Computed values

Measurements on LiCoO2 (R-3m) find a volume of 8.04 Å³/atom (298 K, diffraction). layered lithium cobaltate [R-3m] was studied in r2SCAN+rVV10, where its average volume per atom equals 7.9 Å³/atom.
CuCrSnS4 [Imma] (transition: Néel) was studied in r2SCAN fit to orders, Monte Carlo, where its Néel temperature TN from a fit to the energies of magnetic orderings equals 91 K.
HgIn4Te3 [P2/c] was studied in r2SCAN+rVV10, where its modulus of rigidity (G) equals 12 GPa and its Young's modulus equals 34 GPa.
Within r2SCAN+rVV10, tribasic sodium phosphate (Na3PO4) [Pmn2_1] is found to have an average volume per atom of 13.4 Å³/atom.
RbCuO2 [Cmcm] was studied in r2SCAN meta-GGA, where its εs equals 6.2.
Within HSE06 hybrid DFT, Ag2HgGeTe3Se [Cm] is found to have an average volume per atom of 30.9 Å³/atom.
Within anisotropic Eliashberg theory in r2SCAN, NbRh7 [Fm-3m] is found to have a r2SCAN superconducting critical temperature from the anisotropic Eliashberg equations with any spin–orbit coupling (SOC) correction applied of 0.3 K.
Within a learned potential, harmonic, on a structure that the potential relaxed and DFT didn't, Ag3ZnIn [P2_13] is found to have a minimum optical mode frequency at Γ from a machine-learning force field (MLFF, imaginary modes negative) of 49 1/cm, a MLIP highest zone-center phonon frequency without the non-analytical correction of 198 1/cm, a minimum phonon frequency over cell-doubling q-points with a machine-learned interatomic potential (negative values denote imaginary frequencies) of 35 1/cm, a largest imaginary phonon frequency from a machine-learning potential (given as negative, 0 if none) of 0 1/cm, an upper limit of the phonon spectrum predicted by an ML potential of 199 1/cm and a ⟨ωph⟩ (ML potential) of 108 1/cm.
Sr2Ga3Sn [P3m1] was studied in r2SCAN meta-GGA, where its average volume per atom equals 27.2 Å³/atom.
Ba8Bi10O27 [R-3] was studied in r2SCAN, with independent particles, where its imaginary part of the film's refractive index at 248 nm equals 0.89 and its n (film, λ = 248 nm) equals 2.10.
Measurements on GeO2 (P42/mnm) find a thermal conductivity of 52.9 W/(m K) (film, 1100 nm, along c, 300 K, time-domain thermoreflectance). Within HSE06 hybrid DFT, alpha-PbO2-type germanium oxide is found to have a phonon thermal conductivity along a at 300 K from the BTE with HSE06 force constants of 29.41 W m-1 K-1, a HSE06-BTE κl ∥ b at 300 K of 24.71 W m-1 K-1, a c-axis lattice thermal conductivity at 300 K from the Boltzmann transport equation with HSE06 of 30.63 W m-1 K-1, a phonon MFP at 50% of cumulative κL at 300 K from the HSE06 Boltzmann transport equation of 73.3 nm, an orientation-averaged phonon thermal conductivity at 300 K excluding phonon-isotope scattering (BTE with the HSE06 hybrid functional) of 29.31 W m-1 K-1 and a relative contribution of four-phonon processes to the scattering of heat-carrying modes at 300 K, from the Boltzmann transport equation with HSE06 of 2.0 %.
ScHfPd6 [P4/mmm] was studied in r2SCAN, for the best-conducting or the mean polarisation, where its ħω_p of the lowest plasmon (most conductive polarisation or polarisation average) equals 0.84 eV.